First-principles data

Crystal & Symmetry & System & lab value & Method & Cell volume per atom [Å3/atom] \\
\hline
KTaS3 & Pm-3m & - & - & PET-OMAD-S (machine-learned potential) & 22.2 \\
Li$_{3}$Ag & Pm$\bar{3}$m & - & - & DFT (PBEsol) & 16.2 \\
Mg$_{4}$PbGe & P4/mmm & - & - & AM05 & 24.4 \\
MgZn2S3 & I-4m2 & - & - & PET-OMAD-S (machine-learned potential) & 20.3 \\
marcasite-type iron diselenide & - & ε$_{biax}$ = +1.2% in the (100) plane & unstrained FeSe2 (Pnnm): volume 16.61 Å³/atom (diffraction) & WC & 16.2 \\
AlB2-type ZrB2 & P6/mmm & at 10 GPa & ZrB2 (P6/mmm) at ambient pressure: volume 10.18 Å³/atom (diffraction) & DFT (PBEsol) & 9.7 \\
cubic aluminum arsenide & - & - & volume 22.67 Å³/atom (diffraction) & GFN1-xTB (tight binding) & 21.7 \\
cubic zinc telluride & - & +2% [111] uniaxial strain & unstrained ZnTe (F-43m): volume 28.08 Å³/atom (diffraction) & PBE+D3 & 28.8 \\